Computed values

## Ir2CuAl4 [R-3m], +0.5% biaxial strain in the (0001) plane
DFT-PBEsol results
volume: 14.7 Å³ per atom

## CoPd4NiSn2 [Amm2]
DFT-PBEsol results
volume: 14.7 Å³ per atom

## Nb4Ru4CN3 [P-1]
PET-MAD-S 1.6 (machine-learned potential) results
volume: 12.1 Å³ per atom

## AgAl2S4 [P-42m]
DFT-r2SCAN results
volume: 22.0 Å³ per atom

## TaNbInB [P-3m1]
DFT-PBEsol results
volume: 16.0 Å³ per atom

## Zr6CuZn [Pm-3]
PET-OMat-S (machine-learned potential) results
volume: 20.5 Å³ per atom

## Ti3Fe4Ga [P4/mmm], +1.5% equibiaxial strain in (001)
DFT-PBEsol results
volume: 12.4 Å³ per atom

## CoRh3Bi4S4 [R3]
DFT-PBEsol results
volume: 18.6 Å³ per atom

## SrC2 [C2/m]
DFT-HSE06 results
volume: 19.4 Å³ per atom
experimental value: SrC2 (I4/mmm): volume = 19.09 Å³/atom (diffraction)

## Au2Pb5 [R-3m], pressurized to 1 GPa
DFT-r2SCAN results
volume: 28.7 Å³ per atom

## cubic perovskite AgZnF3
DFT-r2SCAN results
volume: 12.7 Å³ per atom
experimental value: volume = 11.77 Å³/atom (diffraction)

## Zr3TaNb8 [R3m], -0.5% equibiaxial strain in (10-10)
PET-OMat-S (machine-learned potential) results
volume: 19.9 Å³ per atom

## NbWC2 [Pmm2], +1% uniaxial strain along [100]
DFT-r2SCAN results
volume: 11.1 Å³ per atom

## Ag2Au [P-3m1]
PET-OMat-S (machine-learned potential) results
volume: 17.8 Å³ per atom

## Cd3STe2 [Imm2]
DFT (LDA) results
volume: 29.8 Å³ per atom

## L12 PdCu3 [Pm-3m], -1.5% uniaxial strain along [110]
DFT-r2SCAN results
volume: 12.4 Å³ per atom
experimental value: unstrained PdCu3 (Pm-3m): volume = 12.56 Å³/atom (diffraction)

## HfZrN2O [I4mm]
MS-B86bl results
volume: 17.6 Å³ per atom

## orthorhombic-I HfO2 [Pbca]
DFT-PBEsol results
volume: 10.9 Å³ per atom
experimental value: volume = 11.04 Å³/atom (diffraction)

## Ta3MoN2 [P3m1], +3% equibiaxial strain in (0001)
DFT-PBEsol results
volume: 13.3 Å³ per atom

## B-Ta2O5, +1.5% equibiaxial strain in (001)
DFT-PBEsol results
volume: 12.2 Å³ per atom
experimental value: unstrained Ta2O5 (Pmmm): volume = 12.73 Å³/atom (diffraction)

## SrCaRu2O6 [C2/m]
DFT-PBEsol results
volume: 11.4 Å³ per atom

## MoS3 [Imma]
DFT-PBEsol results
volume: 18.6 Å³ per atom

## TaWIrCo5 [Amm2]
DFT-r2SCAN results
volume: 12.1 Å³ per atom

## CoPtNi2Si4 [Pm], -1% uniaxial strain along [100]
GFN1-xTB (tight binding) results
remark: doubtful: it relaxed to a cell whose proportions differ from the given one's by over 8%
volume: 13.9 Å³ per atom

## HgTa2O6 [P4_2/mnm], +1.5% equibiaxial strain in (001)
SevenNet-l3i5 (machine-learned potential) results
volume: 13.4 Å³ per atom

## ordered AlP0.5As0.5 [Pmn2_1], -2.4% uniaxial strain parallel to [010]
DFT-PBEsol results
volume: 21.4 Å³ per atom

## Ba2LuWO6 [P4/mmm], +2% uniaxial strain parallel to [100]
DFT-r2SCAN results
volume: 14.8 Å³ per atom

## cubic CaCrO3
PET-OMat-S (machine-learned potential) results
remark: not the ground state
volume: 11.0 Å³ per atom

## NbCoGe [Pnma], +0.75% uniaxial strain parallel to [001]
DFT-PBEsol results
volume: 13.8 Å³ per atom

## Fe2CrCSn [P4/mmm], -1% biaxial strain in the (001) plane
DFT-PBEsol results
volume: 11.2 Å³ per atom

## TiWAl10 [P312]
DFT-HSE06 results
volume: 15.6 Å³ per atom

## BiCoO3 [R3m]
CHGNet 0.3.0 (machine-learned potential) results
volume: 11.8 Å³ per atom